PmAu5Zn (P4/nmm) by DFT (r2SCAN) → atomic volume 19.1 Å3/atom
ordered Rb₀.₅Li₀.₅LuO₂ (R3m) by r2SCANh → atomic volume 14.3 Å3/atom
Al₄O₉B₂ (P3̄c1) by DFT (r2SCAN) → atomic volume 8.9 Å3/atom; vs experimental value: Al4O9B2 (C2/m): volume 10.30 Å³/atom (293 K, diffraction)
Li4Sr3Ge2N6 (C2/m) by HSEsol → atomic volume 12.7 Å3/atom; vs experimental value: volume 12.94 Å³/atom (diffraction)
KHSO4 (P212121) by DFT (r2SCAN) → atomic volume 13.6 Å3/atom; vs experimental value: KHSO4 (Pbca): volume 13.96 Å³/atom (294 K, diffraction)
PdLi₄O₄ (C2/m), NM calculation by DFT (r2SCAN) → atomic volume 10.2 Å3/atom
Be₃K₂SiAs₄ (C222) by DFT-PBE → atomic volume 20.8 Å3/atom
Ni₃CoTmB₄ (Pmm2), NM calculation by DFT-PBE → atomic volume 9.8 Å3/atom
Au₂AgCsS₂ (Cmcm) by r2SCAN+rVV10 → atomic volume 28.8 Å3/atom
ScTl₃F₆ (C2/m), NM calculation by DFT (r2SCAN) → atomic volume 18.6 Å3/atom
TeSe2 (C2/m) by r2SCAN+rVV10 → atomic volume 28.0 Å3/atom
rubidium tetrafluoroferrate(III) (I4₁/a) by r2SCAN+U → atomic volume 17.7 Å3/atom; vs experimental value: RbFeF4 (Pbcm): volume 15.30 Å³/atom (diffraction)
RhCrP (P6̄2m) by DFT-PBE → atomic volume 13.3 Å3/atom
FeLuCaO₄ (P4/nmm) by r2SCAN+U → atomic volume 12.1 Å3/atom
Mg2TeS (I-42d) by HSEsol → atomic volume 27.2 Å3/atom
Ni₂₀Mg₂B₇ (Fm3̄m) by DFT (r2SCAN) → atomic volume 9.6 Å3/atom
TiLiCl₃ (F222) by r2SCAN+U+rVV10 → atomic volume 21.2 Å3/atom
SnNaCs₂Br₆ (P4/m), NM calculation by r2SCAN+rVV10 → atomic volume 35.7 Å3/atom
V₃Na₃O₈ (P3̄m1) by r2SCAN+U → atomic volume 12.6 Å3/atom
SCl₅PO (P2₁/m) by r2SCAN+rVV10 → atomic volume 25.2 Å3/atom
FeLi₂BO₄ (I2₁2₁2₁) by r2SCAN+U → atomic volume 9.2 Å3/atom
Heusler InAg₂Gd by DFT-PBE → atomic volume 22.0 Å3/atom; vs experimental value: volume 21.12 Å³/atom (diffraction)
IrTi₆Sb (Pm3̄) by DFT-PBE → atomic volume 16.7 Å3/atom
Ir₃V (P6₃/mmc) by DFT-PBE → atomic volume 14.1 Å3/atom; vs experimental value: Ir3V (Pm-3m): volume 13.83 Å³/atom (diffraction)